{"formula": "NaLiFe2As2", "sg": "P4mm", "case": "phosphorus dopant on an arsenic site (P(As)) (site 2 of 2), 1 in 8", "xc": "DFT (PBEsol)", "electronic density of states near the Fermi level (within about 0.4 eV) [states/eV per atom]": 0.594}
{"formula": "Mo4S7Se", "sg": "Cm", "xc": "rev-vdW-DF2", "remark": "doubtful: it includes the strain energy of another functional's geometry", "formation enthalpy [eV per atom]": -1.0}
{"formula": "AuHO2", "sg": "Pmn21", "case": "sheet, 1 layer", "xc": "HSE06@PBE", "theoretical direct gap Eg,dir [eV]": 3.379}
{"formula": "HgPb2SnS4", "sg": "P2/m", "xc": "SevenNet-0 (machine-learned potential)", "atomic volume [A^3/atom]": 25}
{"formula": "GaAl3As2SbP", "sg": "Pm", "xc": "PBE+D3", "formation enthalpy [eV per atom]": -0.4}
{"formula": "Sc3In2N5", "sg": "C2/m", "case": "neutral N vacancy (next to 4 In and 2 Sc), 30-atom cell", "xc": "DFT (PBE)", "average displacement of first-nearest-neighbor atoms away from the defect site [Å]": 0.019, "maximum host-atom displacement [Å]": 0.119}
{"formula": "NbWC2", "sg": "P4/mmm", "xc": "PET-OMat-S (machine-learned potential)", "excess enthalpy over a mechanical mixture of Fm-3m NbC and Fm-3m WC [meV/atom]": 7.339}
{"formula": "InGa2Al3N6", "sg": "P3m1", "case": "Cd substituting for Ga (site 2 of 2), 1 in 6", "xc": "DFT (PBE)", "unit-cell edge length a [Å]": 3.238, "cell length c [Å]": 15.97, "mean distance between the dopant and its 4 nearest neighbours [Å]": 2.221, "relative change in volume per atom [%]": 1.878}
{"formula": "GeSi4C(010) slab", "sg": "Imm2", "case": "3.6 Å film", "xc": "DFT-LDA", "electronic density of states near the Fermi level (within about 0.2 eV) [states/eV per atom]": 0.370}
{"formula": "Cd3HgZnTe5", "sg": "Cm", "xc": "PET-OMAD-S+D3(BJ) (machine-learned potential)", "lowest Γ-point phonon frequency excluding acoustic modes (imaginary reported as negative) [cm⁻¹]": 20.31}
{"formula": "CoAgAl4", "sg": "R-3m", "case": "Zn substituting for Co, 1 in 4", "xc": "DFT (PBE)", "unit-cell edge length a [Å]": 4.162, "cell length c [Å]": 20.85, "mean distance between the dopant and its 8 nearest neighbours [Å]": 2.606, "relative change in volume per atom [%]": 1.920}
{"formula": "Ga2Al3", "sg": "Immm", "case": "(010) surface, 6.2 Å film", "xc": "rSCAN", "remark": "doubtful: it includes the strain energy of another functional's geometry", "specific surface energy [J m-2]": 0.7}
{"formula": "VSi(010) slab", "sg": "Amm2", "case": "7.5 Å film", "xc": "revPBE", "work function Φ [eV]": 4.0}
{"formula": "TiIrSi2(001) slab", "sg": "P21/m", "case": "18.1 Å film", "xc": "DFT (PBEsol)", "electronic density of states near the Fermi level (within about 0.2 eV) [states/eV per atom]": 0.555}
{"formula": "BN", "sg": "P-6m2", "case": "neutral N vacancy (site 1 of 2), 36-atom cell", "measured": "undoped BN (P-6m2): optical gap 6.04 eV (deep-UV cryogenic micro-photoluminescence of the exciton)", "xc": "r²SCAN+rVV10", "theoretical largest energy gap near the Fermi level [eV]": 2.564, "theoretical HOMO-LUMO gap [eV]": 0.431}
{"formula": "InGaS2", "sg": "R3m", "xc": "HSE06@PBE", "theoretical direct gap Eg,dir [eV]": 1.640}